Simulation summary

Within DFT (PBEsol), InAlCTe(11-20) in R3m, No. 160 (3.6 Å film) is found to have an ionization potential (IP) of 5.07 eV.
Within DFT (PBEsol), the (0001) surface of alpha-Ga2O3 in R-3c (6.7 Å film) is found to have an ionization potential (IP) of 7.21 eV.
The (001) surface of WMo in P21/m (20.5 Å film) was studied in r2SCAN meta-GGA, where its E_vac − E_F equals 4.33 eV.
Within rev-vdW-DF2, P substituting for Te in WMoSe3Te in P3m1 (1 in 4) is found to have an energy of substitution of 0.14 eV.
Within r2SCAN+rVV10, Ta3Fe in Fm-3m, No. 225 is found to have a calculated band gap E_g of 0.00 eV.
SnGe3O8 in C222 was studied in DFT (PBEsol), where its average electronic part of the relative permittivity equals 4.134 and its mean long-wavelength refractive index equals 2.033.
hafnium diselenide (HfSe2) in P-3m1, No. 164 (under -3% of biaxial strain in the (0001) plane) was studied in PBE+D3(BJ), where its calculated energy of the lowest unoccupied state relative to the highest occupied state equals 0.000 eV.
A neutral native Ge interstitial in Ge3Si3N8 in P31c, No. 159 (28-atom cell, from the pure elements) was studied in r2SCAN meta-GGA, where its energy of formation equals 4.88 eV.
Experiment gives bulk HgS (α (cinnabar, hexagonal), P3121) a band gap of 2.0 eV. Within HSE06 hybrid DFT, the (10-10) surface of mercury sulfide (HgS) in P6_3mc, No. 186 (10.8 Å film) is found to have a calculated minimum direct energy gap of 0.782 eV.
MgH2MoO5 in P-1, No. 2 was studied in HSE06@PBE, where its calculated maximum gap around the Fermi energy equals 5.856 eV and its calculated energy of the lowest unoccupied state relative to the highest occupied state equals 5.856 eV.
Within DFT (PBE), the (11-20) surface of NiCoSi4 in R-3m (7.6 Å film) is found to have a calculated band gap E_g of 0.00 eV.
Within DFT (PBE), a (100) surface slab of tricopper antimonide (Cu3Sb) (about 9 Å thick, with Ag for the outermost Cu) is found to have a N(E) within ~0.2 eV of E_F of 0.307 states/eV per atom.
A (001) surface slab of titanium dioxide (TiO2) (about 9 Å thick, with S for the outermost O) was studied in HSE06 hybrid DFT, where its calculated band gap E_g equals 3.18 eV.
The (001) surface of tetragonal WSi2 in I4/mmm (7.9 Å film) was studied in CHGNet 0.3.0 (machine-learned potential), where its surface energy σ equals 0.61 J m⁻².
Within PBEsol+D3(BJ), a sheet of Ga2SeS in P3m1 (3 layers) (remark: doubtful) is found to have a CBM depth below vacuum of 3.80 eV.
Measurements on GaP (F-43m) find a volume of 20.24 Å³/atom (diffraction). Within PBEsol+D3(BJ), zinc-blende GaP in F-43m is found to have a cell volume per atom of 19.6 Å^3/atom.
Y2Sc3In3N8 in Pmm2, No. 25 was studied in PET-OMat-S (machine-learned potential), where its formation energy from the elements equals -1.04 eV per atom.
Neutral Se on the Mo site in WMoSe2Te2 in P3m1, No. 156 (24-atom cell) was studied in r2SCAN meta-GGA (remark: doubtful: the moment doesn't fit the electron count, so bands are partly filled on this k-mesh), where its net spin magnetisation per cell equals 0.850 μ_B and its maximum spin magnetic moment on a single atom equals 0.501 μ_B.
As measured, Si2N2O (Cmc21) has a shear modulus of 92 GPa (ceramic, hot-pressed), a Young's modulus of 216.5 GPa (polycrystal, 100% dense, ultrasonic pulse-echo overlap and resonance) and a Poisson's ratio of 0.2 (polycrystal, 100% dense, ultrasonic pulse-echo overlap and resonance). Within DFT (PBEsol), sinoite (disilicon dinitride oxide) is found to have a shear modulus (VRH average) of 92.72 GPa, an E_Hill of 223.0 GPa, a ν_VRH of 0.202, an aggregate compressional wave velocity V_P of 9.457 km/s, a polycrystalline shear wave velocity of 5.777 km/s and a θ_D from the mean sound velocity of 830.1 K.
Within rSCAN, a two-dimensional crystal of 1T-titanium diselenide in P-3m1, No. 164 (1 layer) (remark: doubtful: it includes the strain energy of another functional's geometry) is found to have a formation energy from the elements of -1.28 eV per atom.
A neutral Cu-site vacancy in Pt2CuAl6 in P-3m1, No. 164 (36-atom cell, from the pure elements) was studied in r2SCAN meta-GGA, where its energy of formation equals 1.71 eV.
Within DFT (PBEsol), GaAl2As3(100) in I-4m2, No. 119 (8.0 Å film) is found to have a surface energy σ of 0.77 J m⁻².
Within DFT (PBEsol), GaAlN2 in P3m1, No. 156 is found to have a calculated maximum gap around the Fermi energy of 2.383 eV and a calculated energy of the lowest unoccupied state relative to the highest occupied state of 2.383 eV.
Within DFT (PBEsol), the (010) surface of SnGeO4 in P21/c (9.4 Å film) (remark: doubtful: it includes the strain energy of another functional's geometry) is found to have a surface energy σ of 1.09 J m⁻².
HfTi2VO8 in Cm, No. 8 was studied in DFT-LDA (remark: doubtful: it includes the strain energy of another functional's geometry), where its Ti3VO8–Hf3VO8 mixing energy (Cm endmembers as reference) equals 10.18 meV atom⁻¹.
A neutral W-site vacancy (6-fold site) in CuGaW2O8 in P2, No. 3 (24-atom cell) was studied in DFT (PBE), where its net spin magnetisation per cell equals 2 μ_B and its maximum spin magnetic moment on a single atom equals 0.461 μ_B.
Within PBE+D3, the (10-10) surface of beta-Sn3N4 in P63/m (7.6 Å film) is found to have a surface energy σ of 1.26 J m⁻².
Within AM05, neutral Sn on the Ge site (site 2 of 5) in Ge5SnN8 in Pm, No. 6 (28-atom cell) is found to have a calculated maximum gap around the Fermi energy of 1.250 eV and a calculated energy of the lowest unoccupied state relative to the highest occupied state of 1.250 eV.
Hf3ZrO8 in P-4m2 was studied in HSE06@PBE, where its calculated maximum gap around the Fermi energy equals 6.405 eV and its calculated energy of the lowest unoccupied state relative to the highest occupied state equals 6.405 eV.
Neutral Pb on the Sn site in BaPbSn2O6 in Amm2, No. 38 (30-atom cell) was studied in HSE06@PBE, where its calculated maximum gap around the Fermi energy equals 1.785 eV and its calculated energy of the lowest unoccupied state relative to the highest occupied state equals 1.785 eV.
Within PBE+rVV10L, a neutral Ge vacancy (next to 4 Ge) in PbGe3 in P-4m2 (32-atom cell) is found to have a N(E) within ~0.4 eV of E_F of 0.361 states/eV per atom.
Within r2SCAN meta-GGA, ZrTiSi2(100) in Pmn2_1, No. 31 (5.5 Å film) (remark: doubtful: it includes the strain energy of another functional's geometry) is found to have a surface energy σ of 1.89 J m⁻².